Computed values

Ti2Ta3B6 (Amm2, no. 38) by r2SCAN → cell volume per atom 10.4 Å3/atom
Zr9Co7In14 (Fm-3m, no. 225) by r2SCAN+rVV10 → enthalpy of formation -0.35 eV per atom
HfMoSi (P-62m, no. 189) by r2SCAN → enthalpy of formation -0.66 eV per atom
TiO(SO4) (Pnma, no. 62) by HSEsol → cell volume per atom 13.4 Å3/atom [lab value: volume = 12.95 Å³/atom (298 K, diffraction)]
UAl2Ge (P4/mmm), (113) surface by r2SCAN → surface energy per unit area 1.27 J/m^2
corundum-type In2O3 (R-3c), (0001) surface by r2SCAN (remark: on (0001), O next to In, H to O) → activation energy for H2O* dissociation (this run's DFT functional) 0.15 eV, H2O dissociation TS energy (functional used in this trial) -0.78 eV, dissociative adsorption energy of H2O (adjacent fragments) with the functional used in this run -1.09 eV
Nb2Cr2C3 (R-3m, no. 166) by r2SCAN → cell volume per atom 11.3 Å3/atom
HfN (10-12) (P63/mmc, no. 194) by r2SCAN → surface energy per unit area 2.07 J/m^2
Cu16Zn7MnSn8S32 (I-4) by r2SCAN → cell volume per atom 19.9 Å3/atom
Mg3ZnO4 (Cm, no. 8), Mg-site Li by the study of a defect in DD-RSH-CAM (with r2SCAN's lattice and size correction) → donor level below the CBM (DD-RSH-CAM) 4.78 eV, DD-RSH-CAM acceptor ionisation energy of the defect, measured from the valence band edge 2.66 eV, DD-RSH-CAM energy separation between the deepest defect level and the nearer of the VBM and CBM 2.66 eV
Nb5Se2 (I4/mmm, no. 139) by r2SCAN+D4 → cell volume per atom 19.0 Å3/atom
NaSr3NbO6 (R-3c, no. 167) by r2SCAN+rVV10 → elastic shear modulus 59 GPa, Young's modulus (Y) 149 GPa
Cu2ZnSiSe3S (Cm, no. 8) by r2SCAN+rVV10 → calculated E_gap 1.03 eV
TaW4N6 (P63/mcm, no. 193) by r2SCAN → enthalpy of formation -0.61 eV per atom
Zn4Se3S (P-43m, no. 215) by HSE06 → cell volume per atom 22.3 Å3/atom
PbTi2O5 (Pmmn, no. 59) by r2SCAN+rVV10 → elastic shear modulus 38 GPa, Young's modulus (Y) 93 GPa
Ag2Au5 (201) (C2/c, no. 15) by r2SCAN → surface energy per unit area 0.87 J/m^2
D8m W5Si3 by PBEsol → D_calc 14.68 g/cc, energy above the lowest-energy combination of other phases 29 meV atom⁻¹, DOS(EF) 0.51 per eV per atom [lab value: density = 14.54 g/cm³ (W5Si3 type)]
SrHfO3 (010) (Pnma, no. 62) by r2SCAN+rVV10 → surface energy per unit area 1.51 J/m^2
TaSiAs (P4/nmm, no. 129) by r2SCAN+rVV10 → cell volume per atom 16.0 Å3/atom [lab value: volume = 16.03 Å³/atom (diffraction)]
Mg2In6Sn (Fmmm) by r2SCAN+rVV10 → D_calc 6.47 g/cc, cohesive energy Ec 2.59 eV per atom, DOS(EF) 0.412 per eV per atom
TiMo4 (R-3m) by r2SCAN → net spin moment 0.00 Bohr magnetons per atom
Cs2AgAl3F12 (01-12) (R-3m, no. 166) by r2SCAN+rVV10 (remark: from the mean of two faces 0.6 eV apart; about 0.3 eV less on a face of like energy; a learned potential puts a cut that couldn't be used 0.06 J/m² lower) → depth of the conduction band minimum below the vacuum level in semilocal DFT 2.21 eV, ionization potential (semilocal DFT) 6.45 eV
PbNb2O6 (C2/c) by r2SCAN → net spin moment 0.00 Bohr magnetons per atom